Calculated properties

compound, space group, method, birefringence, refractive index, measured
Sb₄O₂TeSeS₂, "Cm, No. 8", "HSE06+D3, of the electrons alone, at long wavelengths", 0.680, 3.299, -
LiZnTaO₄, "Imma, No. 74", "r2SCANh, of the electrons alone, at long wavelengths", 0.203, 1.980, -
BaMg2Ga2N4, Cm, "HSE06, of the electrons alone, at long wavelengths", 0.040, 2.339, -
ThZr2GeO8, Cm, "r2SCAN, of the electrons alone, at long wavelengths", 0.095, 2.131, -
Zr₂TeO₆, "P2₁/c, No. 14", "r2SCAN, of the electrons alone, at long wavelengths", 0.083, 2.232, -
magnesium tungsten oxide, "C2/m, No. 12", "r2SCAN+U, of the electrons alone, at long wavelengths", 0.304, 1.953, "MgWO4 (P2/c): refractive index 2.167 (at 1064 nm, greatest principal value, prisms)"
titanium niobium oxide, "P1, No. 1", "HSE06, of the electrons alone, at long wavelengths", 0.032, 2.166, "TiNb2O7 (alloy, C2/m): refractive index 2.37 (at 589 nm, spectroscopic ellipsometry)"
CsScSnS₄, "C2/m, No. 12", "HSEsol, of the electrons alone, at long wavelengths", 0.460, 2.187, -